Computed values

| Formula | Space group | System | Functional | Calculated band gap [eV] | experiment |
|---|---|---|---|---|---|
| orthorhombic LaCeIr₂Ga₆ | Amm2, no. 38 | biaxially strained by +1% in the (001) plane | HISS | 0.00 | - |
| CuPt-type PtAg | - | - | DFT-HSE06 | 0.00 | - |
| orthorhombic carbon diselenide | Cmce, no. 64 | - | HSE06+D3 | 3.23 | - |
| rhombohedral Sb₂B₃P₄As | R3m, no. 160 | - | DFT-HSE06 | 0.00 | - |
| HfTi2In | Pmmm | - | DFT-PBEsol | 0.00 | - |
| monoclinic FrAu₂CuSe₂ | C2/m, no. 12 | lattice parameters set to FrAu₂CuS₂ values | r2SCAN+D3(BJ) | 1.44 | - |
| rhombohedral Cd₅Sn₃Se₈ | R3̄m, no. 166 | biaxially strained by +3% in the (0001) plane | DFT-r2SCAN | 0.00 | - |
| Sc2WN4 | Fddd | - | DFT-HSE06 | 1.75 | - |
| rhombohedral InGa₂B₂Bi₅ | R3m, no. 160 | - | r2SCAN+SOC | 0.00 | - |
| monoclinic ordered HgSe₀.₅S₀.₅ | C2/m, no. 12 | - | DFT-HSE06 | 0.76 | - |
| cubic ordered Ti₃Al₀.₅In₀.₅N | Fm3̄m, no. 225 | - | LAK | 0.00 | - |
| β-tellurium(VI) oxide | - | at a pressure of 4 GPa | SCAN | 2.06 | TeO3 (VF3-type rhombohedral (phase I, beta-TeO3), R-3c) at ambient pressure: band gap 3.25 eV (powder) |
| HfSSe | P3m1 | at 6 GPa | DFT (LDA) | 0.00 | - |
| tetragonal TiHfCN | I4̄m2, no. 119 | - | HISS | 0.00 | - |
| YHfN | P-6m2 | - | DFT-r2SCAN | 0.00 | - |
| LaRhTe | F-43m | - | B3LYP | 1.73 | - |
| rhombohedral BSiAsN₄ | R3, no. 146 | - | DD-RSH-CAM | 6.78 | - |
| tetragonal Mo₂Ge | I4/mmm, no. 139 | - | HISS | 0.00 | - |
| monoclinic CaMg₅Se₆ | C2/m, no. 12 | biaxially strained by -0.5% in the (100) plane | DFT-HSE06 | 3.04 | - |
| CaHOI | P63mc | at 1.5 GPa | DFT-PBEsol | 3.39 | - |
| Sn2SSeTe2 | P3m1 | - | r2SCAN+D3(BJ) | 0.00 | - |
| diamond (carbon) | - | uniaxial strain ∥ [111]: +2.4% | DFT-PBEsol | 3.94 | unstrained C (diamond, Fd-3m): band gap 5.5 eV (bulk) |
| orthorhombic TiV₂Ga₃ | Cmmm, no. 65 | uniaxial strain ∥ [010]: -1.2% | DFT-HSE06 | 0.00 | - |
| ZnAl2O4 | Imma | - | HSEsol | 5.06 | - |